1. YNi2Si2 [I4/mmm], -1% uniaxial strain along [001]: PET-OMat-S (machine-learned potential) mean atomic volume 14.9 Å³ per atom; vs observed: unstrained YNi2Si2 (I4/mmm): volume = 14.97 Å³/atom (diffraction)
2. cesium lead bromide [No. 38], -1.2% strain applied along the [010] axis: PET-OMat-S (machine-learned potential) mean atomic volume 41.8 Å³ per atom; vs observed: unstrained CsPbBr3 (Pnma): volume = 39.66 Å³/atom (293 K, diffraction)
3. In₄Se₃S [No. 164], P3̄m1 chemical order, 17% hetero-pairs: PET-OMAD-S+D3(BJ) (machine-learned potential) mean atomic volume 26.8 Å³ per atom
4. In2AlAs3 [Cc]: PBEsol mean atomic volume 26.3 Å³ per atom